1. trigonal MgCd4ZnS6 [P3m1, No. 156]: DFT (r2SCAN) minimum optical phonon frequency ω_min at the Γ point (imaginary modes negative) 28.08 1/cm, Tr(κL)/3 at 300 K 8.132 W m⁻¹ K⁻¹, lattice thermal conductivity κ⊥ (normal to c) at 300 K 9.017 W m⁻¹ K⁻¹, directionally averaged lattice thermal conductivity at 300 K without isotope scattering 8.426 W m⁻¹ K⁻¹
2. LuGaO3 [R32]: r2SCAN+D3(BJ)-ATM (remark: without LO-TO splitting) ω_max(Γ) 650 1/cm
3. CaAgSeCl [R-3m]: HSE06+D3 atomic volume 24.7 Å³/atom
4. orthorhombic TaTiGe [Fmmm, No. 69]: hybrid DFT (HSE06) density of states N(E) averaged over approximately EF ± 0.2 eV 0.451 states/eV per atom
5. orthorhombic FrNiH [Cmcm, No. 63]: BEEF-vdW θD from elastic constants 113.4 K
6. tetragonal Co4Al3Ge [P4/mmm, No. 123]: hybrid DFT (HSE06) magnetization M 0.32 μB per atom
7. rhombohedral InGa5Sb6 [R3, No. 146]: hybrid DFT (HSE06) calculated Eg^dir 0.506 eV
8. tetragonal Hf2Pd [I4/mcm, No. 140]: DFT (PBEsol) atomic volume 19.1 Å³/atom; vs measured: Hf2Pd (I4/mmm): volume 19.48 Å³/atom (diffraction)
9. rhombohedral KCl3 (potassium trichloride) [R-3m, No. 166]: DFT (r2SCAN) (remark: without LO-TO splitting) ω_max(Γ) 274 1/cm
10. Au4Zn2Al [I4/mmm]: hybrid DFT (HSE06) calculated Eg 0.00 eV
11. trigonal AlB2N3 [P3m1, No. 156], -0.5% axial strain in the [11-20] direction: hybrid DFT (HSE06) calculated Eg 4.36 eV
12. orthorhombic CsAuTe [Cmcm, No. 63]: MACE-MPA-0 (machine-learned potential) atomic volume 45.2 Å³/atom; vs measured: CsAuTe (Pmma): volume 39.55 Å³/atom (diffraction)
13. tetragonal MnInAl2 [I4/mmm, No. 139]: PET-OMat-S (machine-learned potential) atomic volume 16.2 Å³/atom
14. rhombohedral SrPbF6 (strontium hexafluoroplumbate) [R-3, No. 148], +2.25% [1-100]/[11-20] shear strain: DFT (r2SCAN) ⟨dNN⟩ 2.113 angstrom, shortest Pb–neighbor distance in the first coordination shell 2.069 angstrom, d_max from Pb to its first coordination shell 2.072 angstrom
15. trigonal CsAgSiF6 [P312, No. 149]: HISS calculated Eg 6.39 eV
16. LiPdGa2 [Fm-3m]: PET-OMat-S (machine-learned potential) atomic volume 14.7 Å³/atom; vs measured: volume 13.87 Å³/atom (diffraction)